Y3Mg (P63/mmc) by r2SCAN -> atomic volume 31 Å3/atom
La16CoCu15Sb32 (I-42m) by r²SCAN+rVV10 -> atomic volume 25 Å3/atom
LiPd6Pb (P63/mmc) by r2SCAN -> atomic volume 16 Å3/atom
Mn3Pd5 (Cmmm) by r2SCAN -> atomic volume 15 Å3/atom
BaCrO4 (I41/a) by r²SCAN+rVV10 -> atomic volume 15 Å3/atom [expt.: BaCrO4 (Pnma): volume = 15.38 Å³/atom (diffraction)]
SrTeO3 (P21/c) by HSE06 -> atomic volume 17 Å3/atom [expt.: SrTeO3 (C2): volume = 17.89 Å³/atom (295 K, diffraction)]
ScTe5 (Cmcm) by r²SCAN+rVV10 -> atomic volume 34 Å3/atom
IrZn4 (I4/m) by r2SCAN -> atomic volume 14 Å3/atom
Mn5Fe (Cmmm) by r2SCAN -> atomic volume 14 Å3/atom
Sr4Ca11TiO16 (I4/mmm) by r²SCAN0 -> atomic volume 14 Å3/atom
Sc5As4S (Immm) by r2SCAN -> atomic volume 20 Å3/atom
Ca5TiSn4(BO3)10 (P-1) by r2SCAN -> atomic volume 11 Å3/atom
SrPdAl (Pbcm) by r2SCAN -> atomic volume 23 Å3/atom
TaRh (P4/mmm) by r2SCAN -> atomic volume 16 Å3/atom
BaSr3Ag4 (Pm) by r2SCAN -> atomic volume 33 Å3/atom
AlSbO3 (R3m) by r2SCAN -> atomic volume 11 Å3/atom
NbGa3 (I4/mmm) by r2SCAN -> atomic volume 16 Å3/atom [expt.: volume = 15.69 Å³/atom (diffraction)]
BaMg2Sb2 (P-3m1) by r²SCAN+rVV10 -> atomic volume 32 Å3/atom [expt.: volume = 31.92 Å³/atom (diffraction)]
MnAlSi (I4mm) by r2SCAN -> atomic volume 12 Å3/atom
Mn4C (Pm-3m) by r2SCAN -> atomic volume 13 Å3/atom
CaLa4N4 (I4/m) by r2SCAN -> atomic volume 20 Å3/atom
Al2MoO6 (P42/mnm) by HSE06 -> atomic volume 10 Å3/atom
CaO by r²SCAN+rVV10 -> atomic volume 14 Å3/atom [expt.: volume = 13.92 Å³/atom (300 K, diffraction)]
BaGaN (Cmcm) by r²SCANh -> atomic volume 23 Å3/atom
Ni2AlO4 (Fd-3m) by r2SCAN -> atomic volume 9 Å3/atom
PtGe64 (R-3m) by PBEsol -> atomic volume 23 Å3/atom
Y5Pt3 (P63/mcm) by r²SCAN+rVV10 -> atomic volume 24 Å3/atom
ZrTe3 (P21/m) by r²SCAN+rVV10 -> atomic volume 30 Å3/atom [expt.: volume = 28.95 Å³/atom (293 K, diffraction)]
AlN by HSE06+D3 -> atomic volume 10 Å3/atom [expt.: volume = 10.43 Å³/atom (diffraction)]
TaZn7Ge8As12P4 (P1) by HSEsol -> atomic volume 22 Å3/atom
YInSe3 (R3m) by optB86b-vdW -> atomic volume 29 Å3/atom
CuMg24Zn7Te32 (P-42m) by r²SCAN+rVV10 -> atomic volume 32 Å3/atom